Crystal & Space group & System & Theory & Remark & Volume [Å³/atom] & measured \\
\hline
Sc$_3$In$_4$Si$_2$ & P$\bar{6}$2m & - & vdW-DF-cx & - & 21.0 & - \\
TiS$_2$ & Cm & - & r2SCAN+D3(BJ) & - & 19.1 & TiS2 (C2/m): volume 39.12 Å³/atom (diffraction) \\
Au$_2$In$_2$PdSb & R3m & - & DFT-HSE06 & - & 22.7 & - \\
CN & Pnnm & - & PET-OMat-S (machine-learned potential) & - & 6.3 & - \\
AgInSb & Ima2 & - & PET-OMAD-S (machine-learned potential) & - & 22.5 & - \\
B20 RuGe & P213 & -3% uniaxial strain along [001] & DFT-PBEsol & - & 14.0 & - \\
Zr3IrAu2Zn3 & P-62m & - & MACE-MPA-0 (machine-learned potential) & - & 17.9 & - \\
RbBeCl$_3$ & Cmc2$_1$ & - & PET-OMat-S (machine-learned potential) & - & 29.4 & - \\
TaRh & Pmma & - & DFT-r2SCAN & - & 15.7 & - \\
BaSrIr$_2$Ge$_6$ & Amm2 & - & DFT-PBEsol & - & 20.3 & - \\
In5GaAs3PSb2 & P1 & -1.2% biaxial strain in the (010) plane & r2SCAN+D3(BJ)-ATM & - & 28.4 & - \\
cubic double perovskite Sr$_2$MnTeO$_6$ & - & - & DFT-PBEsol & not the ground state & 12.8 & - \\
BaAgO$_2$ & P4/mmm & - & DFT-r2SCAN & - & 16.7 & - \\
BaSrScSbO$_6$ & F$\bar{4}$3m & - & DFT-r2SCAN & - & 13.5 & - \\
V$_6$CuAu & Pm$\bar{3}$ & - & MACE-MPA-0 (machine-learned potential) & - & 13.8 & - \\
K$_2$AgSbO$_4$ & I$\bar{4}$ & biaxial ε$_∥$ = -1%, (001) plane & DFT-PBEsol & - & 18.0 & - \\
Ga$_2$Se$_2$Te & I4$_1$md & ε_[001] = -1%, uniaxial & DFT-PBEsol & - & 28.0 & unstrained Ga2Se2Te (I41md): volume 28.26 Å³/atom (diffraction) \\
MgSiPAs & I212121 & - & DFT-r2SCAN & - & 22.0 & - \\
antiperovskite Ca$_3$SnO & - & - & r2SCAN0 & - & 22.3 & volume 22.59 Å³/atom (diffraction) \\
beta-PbO & Pbcm & - & r2SCAN+rVV10 & - & 19.2 & volume 19.30 Å³/atom (diffraction) \\
BeMgCd2Te4 & P-42m & -1.6% biaxial strain in the (001) plane & PET-OMAD-S (machine-learned potential) & - & 30.2 & - \\
NaCaClBr2 & Cmcm & - & optB86b-vdW & - & 27.3 & - \\
ScLa$_2$Zn$_3$ & P4/mmm & - & PET-MAD-S 1.6 (machine-learned potential) & - & 23.3 & - \\
PdIn & R$\bar{3}$m & - & DFT-r2SCAN & - & 17.5 & - \\